formula, space group, system, experimental value, method, remark, result
GeO8Ti3, #8, (100) plane strained biaxially by -3%, -, DFT (PBEsol), -, longest distance from Ti to its first shell of neighbours 2.077 Å; strain normal to the (100) plane 4.359 %
PdPtS2Se2, -, "atomically thin sheet, uniaxially strained by +0.5% along a shortest lattice vector", -, DFT (r2SCAN), -, calculated smallest direct gap 1.639 eV
Sc6Se2Te7, C2/m, -, -, r2SCAN+rVV10, doubtful, mean electron mass 0.53 m_e
Ti3Mo4 intermetallic, #12, -, -, DFT (r2SCAN), -, energy of formation -0.1 eV/atom
Sn6Ge3Si, R3m, -, -, GFN1-xTB (tight binding), -, shear modulus (Hill average) 14.79 GPa; Young's modulus (Hill average) 40.87 GPa; elastic constant C11 78.79 GPa; elastic constant C12 48.22 GPa; elastic constant C13 42.86 GPa; elastic constant C33 91.67 GPa
gold indium iodide (AuInI4), #166, -, -, DFT (r2SCAN), -, calculated band gap 0.0 eV
tau-AlMn, P4/mmm, -, "AlMn (τ, P4/mmm): ordered moment 1.94 μB (for Mn)", DFT (PBEsol), -, density of states within about 0.2 eV of the Fermi level 0.537 states/eV per atom; mean Fermi velocity 4.839 10⁵ m/s; spin polarisation near the Fermi level -40.58 %; largest spin moment on one atom 2.589 μB
Cu3Ag3Sn2 intermetallic, #25, "biaxially strained by +2% in the (001) plane, cell otherwise fixed", -, DFT (PBEsol), -, "density of states within about 0.2 eV of the Fermi level 0.272 states/eV per atom; mean in-plane stress, positive in tension 4.175 GPa"
Ge5Sn3, Amm2, at 5 GPa, -, DFT (PBEsol), doubtful, density of states within about 0.2 eV of the Fermi level 0.068 states/eV per atom
CdSeTeZn, #156, (11-20) plane strained biaxially by +2.25%, -, DFT (PBE), -, "hole mass (harmonic mean over directions) 0.153 m_e; energy relative to the unstrained cell 6.933 meV/atom; mean in-plane stress, positive in tension 1.730 GPa"
barium yttrium iron oxide (Ba2Y2Fe4O11), #65, -, -, PBE+U, -, volume 13 Å³/atom
Ga3P2As, F222, -, -, MACE-MPA-0 (machine-learned potential), -, volume 22 Å³/atom
Gd4Rh4Si3, C2/c, -, -, PBE+U, -, largest spin moment on one atom 6.940 μB
tungsten rhenium telluride (WReTe4), #187, -, -, DFT (r2SCAN), doubtful: it includes the strain energy of another functional's geometry, energy of formation 0.0 eV/atom
bismuth gallium oxide (BiGaO3), #167, fixed InGaO3 cell, -, HSE06@PBE, -, calculated smallest direct gap 3.803 eV
indium sulfide (InS), -, "atomically thin sheet, in-plane uniaxial ε = -0.8%, ⊥ shortest lattice translation", -, DFT (PBE), -, "energy relative to the unstrained cell 0.527 meV/atom; uniaxial stress, positive in tension -0.434 N/m"
SSeSn, #1, -, "SSeSn (alloy, P-3m1): band gap 1.59 eV (nanostructure, diffuse reflectance)", HSE06@PBE, -, calculated band gap 2.2 eV
NaNbO3, Pm-3m, -, "optical gap 3.29 eV (cubic, powder, polymerised gel synthesis, UV-visible absorption)", TPSS, -, calculated band gap 1.7 eV
W2CoNi, Fm-3m, at 6 GPa, -, DFT (LDA), -, density of states within about 0.2 eV of the Fermi level 1.455 states/eV per atom
Br2PPb2Rb, #187, (0001) plane strained biaxially by -1%, -, HSE06@PBE, -, calculated band gap 0.7 eV
cubic BaF2, #225, -, "smallest direct gap 11.0 eV (fluorite, single crystal, Γ15-Γ1 interband transition, above exciton peak, reflection spectra)", DFT (PBE), -, calculated smallest direct gap 7.008 eV
MoSSe, #187, -, -, r2SCAN+rVV10, -, calculated smallest direct gap 0.985 eV
lead zirconium titanium oxide (Pb3ZrTi2O9), #99, +1.6% [001] uniaxial strain, -, MACE-MPA-0 (machine-learned potential), -, "energy relative to the unstrained cell 0.294 meV/atom; uniaxial stress, positive in tension 0.409 GPa"
ordered Sc0.5Ga0.5N, #166, -, -, DFT (PBEsol), -, static permittivity 46
cadmium copper tin oxide (CdCuSn2O6), #146, -, -, hybrid DFT (HSE06), -, net moment 0.1 μB/atom
hafnium platinum sulfide (Hf3PtS8), #166, -, -, PET-MAD-S 1.6 (machine-learned potential), -, lowest optical phonon at the zone centre (negative if imaginary) 34.78 cm⁻¹
lead strontium hafnium oxide (PbSrHf2O6), #123, fixed BaSrHf2O6 cell, -, HSE06@PBE, -, calculated smallest direct gap 4.634 eV
Cd5Hg3S7Se, #160, +4.5% [0001] uniaxial strain, -, DFT (LDA), -, volume 25 Å³/atom
ordered PbCl0.4Br1.6, #85, -, -, HSE06@PBE, -, calculated band gap 3.4 eV
MoReSe4, Cm, on the lattice of MoReTe4, -, DFT (LDA), -, density of states within about 0.2 eV of the Fermi level 0.532 states/eV per atom; largest spin moment on one atom 0.000 μB
Ga4B3P7, Cm, -1.5% uniaxial strain along [001], -, PET-OMAD-S (machine-learned potential), -, volume 16 Å³/atom
Cd4Mg2Se3Te3, #156, -, -, MACE-MPA-0+D3(BJ) (machine-learned potential), -, energy of formation -0.6 eV/atom